DFT results

YHfN in P-6m2
functional: DFT (LDA)
atomic volume: 16.6 Å3/atom

GeSi3 in Pmma
functional: DFT-r2SCAN
atomic volume: 20.7 Å3/atom

lanthanum zinc germanide (LaZnGe3) in I-4m2
functional: BEEF-vdW
atomic volume: 22.0 Å3/atom

Cr3Si-type Nb3Os
functional: DFT-PBEsol
atomic volume: 16.6 Å3/atom
lab value: volume 16.79 Å³/atom (diffraction)

Ca3PBr3 in Pm-3m
functional: PET-OMAD-S (machine-learned potential)
atomic volume: 27.9 Å3/atom

Al2In2PAsSb2 in Fmm2, -2% uniaxial strain along [100]
functional: DFT-HSE06
atomic volume: 27.6 Å3/atom

SrCaBr2 in R-3m
functional: r²SCAN-L
atomic volume: 39.4 Å3/atom

Si2CGe in Fmm2
functional: DFT (LDA)
atomic volume: 15.8 Å3/atom

ZnPbSn2P3Sb in P1
functional: DFT-PBEsol
atomic volume: 26.7 Å3/atom

MgHg5Se4Te2 in P3m1
functional: optPBE-vdW
atomic volume: 32.6 Å3/atom

ZnAlBS4 in I-4
functional: DFT-PBEsol
atomic volume: 18.4 Å3/atom

Ce-Pd-Bi compound CePdBi in P6_3/mmc
functional: PET-OMat-S (machine-learned potential)
atomic volume: 26.1 Å3/atom

gallium arsenide (GaAs) in P4_2/mnm
functional: GFN1-xTB (tight binding)
atomic volume: 25.4 Å3/atom
lab value: GaAs (F-43m): volume 22.59 Å³/atom (diffraction)

W2TiSiC4 in P3m1
functional: PET-MAD-S 1.6 (machine-learned potential)
atomic volume: 12.2 Å3/atom

lithium iridium selenide (LiIrSe2) in P-3m1
functional: DFT-PBEsol
atomic volume: 17.7 Å3/atom

L12 Ag3Mg in Pm-3m
functional: DFT-PBEsol
atomic volume: 17.0 Å3/atom
lab value: volume 17.34 Å³/atom (diffraction)